With r2SCAN+rVV10, we obtain for CrRu2Rh6 (space group C2/m) a heat of formation of 0.01 eV/atom.

With r2SCAN, we obtain for KRuO3 (space group P21/c) (remark: doubtful: it includes the strain energy of another functional's geometry) a heat of formation of -1.38 eV/atom.

Calculations on Na4SnP2 (space group R-3m) with PBEsol yield a heat of formation of -0.16 eV/atom.

With GAM, we obtain for In7GaP2As6 (space group Pmm2) a heat of formation of -0.12 eV/atom.

With HSE06, we obtain for PbHgS2 (space group C2/m) (remark: doubtful: it includes the strain energy of another functional's geometry) a heat of formation of -0.26 eV/atom.

In the lab, Ni3Al (Pm-3m) shows a formation enthalpy of -160 kJ/mol (give or take 0.017, at room temperature, by solution calorimetry). Calculations on D022 trinickel aluminide with SCAN (remark: doubtful: it includes the strain energy of another functional's geometry) yield a heat of formation of -0.43 eV/atom.

With PET-OMat-S (machine-learned potential), we obtain for AuNi2In2 (space group I4mm) a heat of formation of 0.04 eV/atom.

In the lab, Cu2GeTe3 (phase not stated) shows a formation enthalpy of -92 kJ/mol (298 K, EMF). With PET-MAD-S 1.6 (machine-learned potential), we obtain for copper germanium telluride (space group Immm) a heat of formation of 0.05 eV/atom.

Calculations on SrNi2In2 (space group C2/m) with HSE06 yield a heat of formation of -0.27 eV/atom.

With SCAN+rVV10, we obtain for HfZrFe7 (space group Cm) (remark: doubtful: it includes the strain energy of another functional's geometry) a heat of formation of -0.16 eV/atom.

With PET-OMat-S+D3(BJ) (machine-learned potential), we obtain for Cd5HgS5Se (space group Cm) a heat of formation of -0.58 eV/atom.

Calculations on CrHg3 (space group I4/mmm) with LDA (remark: not the ground state) yield a heat of formation of 0.39 eV/atom.

Calculations on CaAuZn2Ge (space group I4mm) with TM yield a heat of formation of -0.41 eV/atom.

With MS2, we obtain for InRhF6 (space group R-3) (remark: doubtful: it includes the strain energy of another functional's geometry) a heat of formation of -1.98 eV/atom.

Calculations on YMn3Zn9 (space group C2/m) with SevenNet-0 (machine-learned potential) (remark: not the ground state) yield a heat of formation of -0.12 eV/atom.

With r2SCAN, we obtain for Cu2Co2PtAl5 (space group C2/m) (remark: doubtful: it includes the strain energy of another functional's geometry) a heat of formation of -0.52 eV/atom.

Calculations on Cs2LuScSe4 (space group R-3m) with r2SCAN+rVV10+SOC (remark: doubtful: it includes the strain energy of another functional's geometry) yield a heat of formation of -1.92 eV/atom.

With r2SCAN, we obtain for Nb4MgC2As (space group P-6m2) a heat of formation of -0.58 eV/atom.

With PBEsol, we obtain for HfPt6Ag (space group Amm2) a heat of formation of -0.56 eV/atom.

With r2SCAN+rVV10, we obtain for Y2TaMoCSi2 (space group Cm) a heat of formation of -0.71 eV/atom.

Calculations on Au7Al (space group P-1) with r2SCAN yield a heat of formation of -0.11 eV/atom.

Calculations on MgSn5Se6 (space group C2/m) with PBEsol yield a heat of formation of -0.56 eV/atom.

With SCAN+rVV10, we obtain for GaAl4As4Sb (space group Imm2) (remark: doubtful: it includes the strain energy of another functional's geometry) a heat of formation of -0.45 eV/atom.

With WC, we obtain for Rh8Al5Ga3 (space group P1) (P1-ordered, unlike-pair fraction 50%) (remark: doubtful: it includes the strain energy of another functional's geometry) a heat of formation of -0.81 eV/atom.